Simulation summary

Compound; Space group; Case; Theory; Remark; Result; measured
ScSnTe; No. 129; +1% (001) biaxial strain, out-of-plane dimension fixed; HSE06; -; "density of states within about 0.2 eV of the Fermi energy 0.349 states/eV per atom; strain energy 2.679 meV/atom; mean in-plane normal stress in the tension-positive convention 1.721 GPa"; -
C2TaV2; No. 166; -; r2SCAN; -; density of states within about 0.2 eV of the Fermi energy 0.493 states/eV per atom; -
Br6CaLaNa; No. 143; -; PET-MAD-S 1.6 (machine-learned potential); -; lowest optical phonon frequency at Γ (imaginary shown as negative) 51.44 cm^-1; -
Ta2PtAl3; R-3m; on the lattice of Ta2CoAl3; mBEEF; -; density of states within about 0.2 eV of the Fermi energy 0.386 states/eV per atom; -
Al2IrMg4Pt; No. 187; -; PET-OMat-S (machine-learned potential); -; lowest optical phonon frequency at Γ (imaginary shown as negative) 72.81 cm^-1; -
In3Al2N5; Imm2; -; PBEsol; -; average volume per atom 13.3 Å^3/atom; -
Ga3AlPN3; Pm; -; r2SCAN; -; ΔH_f -0.63 eV atom⁻¹; -
GdNi2B2C (gadolinium nickel borocarbide); No. 139; -; PBEsol+DMFT; -; "largest long-lived d-shell local moment in the paramagnetic state 0.059 Bohr magnetons; largest instantaneous d-shell moment m_inst 1.040 Bohr magnetons; QP mass enhancement 1.163"; -
BeTe; F-43m; +1% uniaxial strain along [001]; r2SCAN; -; average volume per atom 22.8 Å^3/atom; -
CaYRu2Si2; P4mm; -; HSE06; -; theoretical band gap 0.00 eV; -
beta-vanadia; -; [100] axis strained uniaxially by +2.4%; rVV10; -; "strain energy 2.711 meV/atom; uniaxial stress σ (positive in tension) 2.885 GPa"; -
MgS; P63mc; -; r2SCAN; -; "density ρ 2.072 g/cc; nearest-neighbor distance averaged over all atoms 2.447 Å; lattice parameter a 4.004 Å; c 19.51 Å; shortest Mg nearest-neighbor distance 2.444 Å"; MgS (Fm-3m): density = 2.68 g/cm³ (pycnometry)
HfSSe; No. 156; -2.4% isotropic strain within the (0001) plane; rev-vdW-DF2; without LO-TO splitting; highest phonon wavenumber at q = 0 (without LO–TO splitting) 336 cm^-1; -
KN3 (potassium azide); No. 166; -; LDA; without LO-TO splitting; highest phonon wavenumber at q = 0 (without LO–TO splitting) 2201 cm^-1; KN3 (I4/mcm): highest zone-centre phonon = 2002 cm⁻¹ (infrared)
Al4Ir; No. 166; -; LDA; -; theoretical band gap 0.00 eV; -
InAlTe3; Cmc21; -; rVV10; -; lowest optical phonon frequency at Γ (imaginary shown as negative) 22.79 cm^-1; -